Computed values

CdCu3Pd (C2/c, no. 15)
functional: r²SCAN+rVV10
cell volume per atom: 13.6 Å^3/atom

N2PbSiTi4 (P2/m, no. 10)
functional: WC
cell volume per atom: 13.8 Å^3/atom

AuLuPd3 (P-1, no. 2)
functional: DFT (PBEsol)
cell volume per atom: 16.6 Å^3/atom

MoPd4 (I4/m, no. 87)
functional: DFT (PBEsol)
cell volume per atom: 14.5 Å^3/atom

A15 PdV3
functional: PET-OMat-S (machine-learned potential)
cell volume per atom: 13.9 Å^3/atom
expt.: volume = 14.07 Å³/atom (diffraction)

CoIrSi (P4/nmm, no. 129)
functional: SevenNet-l3i5 (machine-learned potential)
cell volume per atom: 12.4 Å^3/atom

SnPt4S10 (C2/m), at 3 GPa
functional: r²SCAN+D3(BJ)
cell volume per atom: 18.2 Å^3/atom

Te4Ti3 (R-3, no. 148), -2% biaxial strain in the (0001) plane
functional: DFT (PBEsol)
cell volume per atom: 26.6 Å^3/atom

half-Heusler LuNiSb (F-43m, no. 216)
functional: PET-OMat-S (machine-learned potential)
cell volume per atom: 20.4 Å^3/atom
expt.: volume = 20.04 Å³/atom (diffraction)

CoGeHf (Pnma, no. 62)
functional: DFT (PBEsol)
cell volume per atom: 14.7 Å^3/atom

Mg3MnO4 (Pmmm, no. 47), -0.8% biaxial strain in the (010) plane
functional: DFT (PBEsol)
cell volume per atom: 9.6 Å^3/atom

ilmenite CdSnO3 (R-3), +2% uniaxial strain along [11-20]
functional: HSE06 hybrid DFT
cell volume per atom: 13.1 Å^3/atom